- BiSbSe₂Te, atomically thin sheet: DFT-PBEsol ionisation energy 5.60 eV
- K2BiNbO6 in Fm-3m: MACE-MPA-0 (machine-learned potential) Voigt–Reuss–Hill shear modulus 84.77 GPa, E_VRH 206.5 GPa, single-crystal elastic constant C11 274.6 GPa, single-crystal elastic constant C12 45.92 GPa, single-crystal elastic constant C44 69.27 GPa, Poisson's ratio (Voigt–Reuss–Hill average) 0.218
- stannic oxide in C2/c: PET-OMAD-S+D3(BJ) (machine-learned potential) cell volume per atom 14.8 Å³/atom [observed: SnO2 (P42/mnm): volume 11.92 Å³/atom (diffraction)]
- Mg2Zn4S3Se3 in P3m1: DFT-HSE06 computed minimum vertical band gap 2.828 eV
- zinc blende aluminium phosphide in F4̄3m: GFN1-xTB (tight binding) (remark: without LO-TO splitting) highest Γ-point phonon frequency 370 cm⁻¹ [observed: zone-centre TO phonon 54.5 meV (zincblende)]
- Cu3Au-type Ni₃In: DFT-PBEsol magnetic moment per atom 0.16 μ_B/atom
- MnNi4 in R-3m: MACE-MPA-0 (machine-learned potential) (remark: without LO-TO splitting) highest Γ-point phonon frequency 264 cm⁻¹
- LISe in Pna2₁, under biaxial strain of -3% in the (010) plane, other dimensions fixed: DFT-PBEsol mean nearest-neighbour (NN) spacing 2.480 Å, shortest In nearest-neighbour distance 2.563 Å, d_max from In to its first coordination shell 2.570 Å
- ScAgCdAl in F4̄3m: DFT-PBEsol ΔEf -0.25 eV atom⁻¹
- MgLiBi in F4̄3m: PBEsol+SOC (remark: without LO-TO splitting) highest Γ-point phonon frequency 360 cm⁻¹
- Ca₂TiNbO₆ in P4/mmm: DFT-r2SCAN (remark: doubtful: it includes the strain energy of another functional's geometry) ΔEf -3.17 eV atom⁻¹
- rock-salt HgTe in Fm-3m: DFT (LDA) cell volume per atom 26.2 Å³/atom [observed: HgTe (F-43m): volume 33.50 Å³/atom (diffraction)]
- Hg₂Be₅S₆Te in R3m: PET-OMat-S (machine-learned potential) ΔEf -0.56 eV atom⁻¹
- GeSi₃C₃Sn in P3m1, +1% isotropic strain within the (0001) plane: rev-vdW-DF2 cell volume per atom 14.5 Å³/atom
- SnC₈Si in P1, ordered P1 structure with 80% unlike-atom pairs: DFT-PBEsol conduction-band effective mass 0.45 m_e
- SiSn in P6₃/mmc: DFT-PBEsol bulk modulus 70 GPa
- Ba₃ZrRu₂O₉ in P6₃/mmc, -2.4% isotropic strain within the (0001) plane: PET-OMAD-S (machine-learned potential) elastic strain energy 12.67 meV atom⁻¹, direction-averaged in-plane stress σip (positive for tension) -6.418 GPa
- B2 osmium monosilicide: DFT-PBE (remark: doubtful) mean density of states in a window of roughly ±0.2 eV centred on EF 0.152 states/eV per atom
- monoclinic indium monoselenide in C2/m, +0.75% isotropic strain within the (010) plane: PET-OMAD-S+D3(BJ) (machine-learned potential) cell volume per atom 24.0 Å³/atom
- WMoC2 in Pmm2, +0.8% uniaxial strain along [010]: DFT-PBEsol mean density of states in a window of roughly ±0.2 eV centred on EF 0.187 states/eV per atom, Fermi-surface average of vF 4.961 10⁵ m/s, elastic strain energy 1.091 meV atom⁻¹, uniaxial normal stress (compression negative) 4.569 GPa
- InGaAsSb in P3m1, -1.6% isotropic strain within the (101̄0) plane: RPBE computed energy gap 0.00 eV
- Na₃LiS₄ in P6̄m2, -1% uniaxial strain parallel to [0001]: DFT-PBEsol elastic strain energy 0.359 meV atom⁻¹, uniaxial normal stress (compression negative) -0.500 GPa
- Sn₃S₄Se₂, atomically thin sheet: DFT-PBE (remark: doubtful) ionisation energy 6.26 eV
- GeSi₅N₈ in I4̄, +1.6% isotropic strain within the (001) plane: DFT-PBE cell parameter a 6.641 Å, c 6.476 Å, calculated density 3.781 g/cm3, mean nearest-neighbour (NN) spacing 1.768 Å, shortest N nearest-neighbour distance 1.751 Å, d_max from N to its first coordination shell 1.856 Å